When trititanium aluminide in Pmmn is calculated with r2SCAN, the transverse speed of sound in a polycrystal is 4.125 km/s and the elastic Debye temperature is 534.3 K. Measurements on Ti3Al (P63/mmc) find a Debye temperature of 495 K (polycrystal, calorimetric, specific heat).